Computed values

silver sulphide (Ag$_{2}$S) (Cmcm) | HSE06 hybrid DFT | calculated smallest direct band-gap energy E$_{g}$,dir 2.13 eV [observed: Ag2S (monoclinic phase I (distorted anti-PbCl2 type), P21/c): band gap 0.9 eV (synchrotron IR transmission)]
ZnBeO2 (I-42d) | r2SCAN+rVV10 | density ρ 4.96 g cm⁻³ | signed distance to the hull of all other phases (positive above) 38 meV atom⁻¹ | energy of cohesion 5.12 eV atom⁻¹
Zn2SnGeP4 (I-4) | HSE06 with spin-orbit coupling | minimum direct gap minus fundamental gap from HSE06 with spin-orbit coupling 0.13 eV | HSE06 band gap reduction due to spin-orbit coupling 0.03 eV
Th$_{3}$CoSi$_{2}$ (Pnma) | r2SCAN meta-GGA | average volume per atom 23.5 Å³/atom
Sr$_{15}$Cu$_{8}$ZnIr$_{8}$O$_{48}$ (P1) | r2SCAN+U | density ρ 7.07 g cm⁻³ | signed distance to the hull of all other phases (positive above) 23 meV atom⁻¹
Pr4SbTe3 (I4/mmm) | r2SCAN meta-GGA | average volume per atom 33.2 Å³/atom
Lu$_{7}$Y$_{8}$MnO$_{16}$(O$_{2}$)$_{8}$ (P1) | r2SCAN meta-GGA (remark: the magnetic order is undecided) | magnetization M 0.08 μB per atom
LiMoO$_{2}$(PO$_{4}$) (Pna2$_{1}$) | r2SCAN meta-GGA | ε$_{STH}$ − ε$_{VBM}$ 1.97 eV | E$_{ST}$ (hole) 0.771 eV
cubic barium stannate | the study of doping limits (r2SCAN, against HSE06's band edges) | n-type doping limit below the conduction band minimum -1.69 eV | p-type Fermi-level pinning energy above the valence-band maximum 0.80 eV | lower of the n-type and p-type doping limits -1.69 eV
La$_{2}$IrGa (P2$_{1}$/m) | r2SCAN+rVV10 | shear modulus 19 GPa | modulus of elasticity 51 GPa
TcFe8 (Fmmm) | r2SCAN meta-GGA | magnetization M 0.00 μB per atom
SnTe$_{5}$ (C2) | r2SCAN meta-GGA | formation energy per atom -0.02 eV atom⁻¹
Ti7TaC8 (Fm-3m), dilute N solute | r2SCAN meta-GGA | enthalpy of solution of N substituting for C -3.13 eV | enthalpy of solution of N substituting for C at the solubility limit 0.04 eV | volume change per N atom substituting for C -1.3 Å^3
Pb$_{6}$O(BO$_{3}$)$_{3}$Br (Pbcm) | HSE06 hybrid DFT | calculated E$_{g}$ 3.87 eV
ilmenite-type TlSbO$_{3}$ | r2SCAN+rVV10 | magnetization M 0.00 μB per atom
Fe6Ga2Al (P-3m1) | r2SCAN meta-GGA | largest atom-resolved magnetic moment 2.78 μB | saturation magnetic polarisation J$_{s}$ 1.56 T | magnitude of the spin polarisation of the Fermi-level density of states 65 % | E(lowest non-FM order) − E(FM) 35 meV per magnetic atom
Ca$_{2}$Pt$_{9}$Ge$_{3}$ (C2/c) | r2SCAN meta-GGA | formation energy per atom -0.68 eV atom⁻¹
CaCu$_{2}$S$_{2}$ (P$\bar{3}$m1) | r2SCAN+rVV10 | density ρ 4.56 g cm⁻³ | signed distance to the hull of all other phases (positive above) 15 meV atom⁻¹ | energy of cohesion 4.43 eV atom⁻¹
BiIn$_{4}$Te$_{3}$ (I4/mmm) | r2SCAN+rVV10 (remark: 50% if the elements aren't told apart) | proportion of the equilibrium particle surface occupied by the dominant facet type 26 %
La3CoSn7 (Amm2), (011) surface, no spin | r2SCAN+rVV10 | E$_{surf}$ 1.02 J/m2
CuGePS (Pca2$_{1}$), neutral copper vacancy | r2SCAN meta-GGA | net magnetic moment of the vacancy supercell relative to the pristine supercell 0.00 μB
Mg$_{24}$Zn$_{8}$Te$_{31}$Se (R3m) | HSEsol | average volume per atom 31.6 Å³/atom
Ca$_{3}$BeON$_{2}$ (P4/mmm) | HSE06 hybrid DFT | magnetization M 0.00 μB per atom
SrEr$_{2}$Se$_{4}$ (P2/m) | r2SCAN+rVV10 | density ρ 6.00 g cm⁻³ | signed distance to the hull of all other phases (positive above) 43 meV atom⁻¹ [observed: SrEr2Se4 (CaFe2O4 type, Pnma): density 6.44 g/cm³ (X-ray density)]